Simulation summary

ordered ZnSnSb$_{0.5}$As$_{1.5}$ (space group C2, No. 5) / r²SCANh / volume: 26.6 Å³/atom
thiospinel CuTi2S4 (space group Fd-3m) / r²SCAN+rVV10 / volume: 17.6 Å³/atom; vs experiment: volume = 17.89 Å³/atom (293 K, diffraction)
wurtz-stannite Ag$_{2}$CdSiS$_{4}$ / DFT (r2SCAN) / volume: 22.2 Å³/atom
scandium sulfide (Sc$_{2}$S$_{3}$) (space group C2/m, No. 12) / DFT (r2SCAN) / volume: 21.3 Å³/atom
uranium zirconium carbide (UZrC$_{2}$) (space group R$\bar{3}$m, No. 166) / DFT (r2SCAN) / volume: 14.3 Å³/atom
SrAuGa intermetallic (space group Imm2, No. 44) / DFT (r2SCAN) / volume: 23.9 Å³/atom
potassium strontium cadmium antimonide (K$_{2}$SrCdSb$_{2}$) (space group Pmc2$_{1}$, No. 26) / DFT (r2SCAN) / volume: 33.9 Å³/atom
zinc tin fluoride (ZnSnF$_{6}$) (space group R$\bar{3}$, No. 148) / DFT (r2SCAN) / volume: 13.3 Å³/atom; vs experiment: volume = 13.55 Å³/atom (diffraction)
Magnéli phase V$_{4}$O$_{7}$ / r²SCAN+U+rVV10 / volume: 10.1 Å³/atom; vs experiment: volume = 10.04 Å³/atom (diffraction)
C$_{6}$H$_{10}$S (space group C2/c, No. 15) / r²SCAN+D4 / volume: 9.7 Å³/atom
CsCu4S3 (space group P4/mmm) / DFT (r2SCAN) / volume: 18.9 Å³/atom
Sr$_{3}$Cu$_{2}$Sc$_{2}$O$_{5}$S$_{2}$ (space group I4/mmm, No. 139) / DFT (r2SCAN) / volume: 15.3 Å³/atom; vs experiment: volume = 15.42 Å³/atom (diffraction)
ScAu2 (space group I4/mmm) / DFT (r2SCAN) / volume: 18.3 Å³/atom
Li4Fe7O12 (space group C2/m) / r²SCAN+U / volume: 9.7 Å³/atom
columbite CuNb$_{2}$O$_{6}$ / r²SCAN+U / volume: 11.3 Å³/atom; vs experiment: volume = 11.26 Å³/atom (diffraction)
Pd$_{2}$Au$_{5}$ intermetallic (space group C2/c, No. 15) / DFT (r2SCAN) / volume: 16.8 Å³/atom
Sc$_{6}$AsTe$_{2}$ (space group P$\bar{6}$2m, No. 189), non-spin-polarized / DFT (r2SCAN) / volume: 21.8 Å³/atom
cubic ZnTe / r²SCANh / volume: 28.6 Å³/atom; vs experiment: volume = 28.08 Å³/atom (diffraction)
MnCo3Ge2 (space group P-3m1) / DFT (r2SCAN) / volume: 11.7 Å³/atom
rocksalt HfC (space group Fm$\bar{3}$m, No. 225) / DFT (r2SCAN) / volume: 12.5 Å³/atom
cesium cobalt fluoride (Cs$_{4}$Co$_{3}$F$_{10}$) (space group Cmce, No. 64) / hybrid DFT (HSE06) / volume: 18.9 Å³/atom; vs experiment: volume = 18.42 Å³/atom (293 K, diffraction)
RhSbAs (space group P21/c) / r²SCANh / volume: 19.5 Å³/atom
monoclinic Ba$_{2}$BiTaO$_{6}$ / DFT (r2SCAN) / volume: 15.8 Å³/atom
titanium vanadium gallium nitride (TiVGaN) (space group P6$_{3}$mc, No. 186) / DFT (r2SCAN) / volume: 12.3 Å³/atom